Computed values

Formula; Space group; Case; Functional; Remark; Result; experimental value
HfSnS₄; P2/m, #10; (100) biaxial strain, ε = +3%; r²SCAN+rVV10; -; volume 23.7 Å³/atom; -
SiO2; Pccn; -; Vashishta (force field); -; volume 13.5 Å³/atom; SiO2 (P3121): volume 12.58 Å³/atom (diffraction)
ScInN2; Cm; -2.4% uniaxial strain along [100]; GGA-PBE; doubtful; mean electron effective mass 0.36 m_e; -
Na3As; P63/mmc; -; GGA-PBE; -; volume 25.7 Å³/atom; volume 25.17 Å³/atom (diffraction)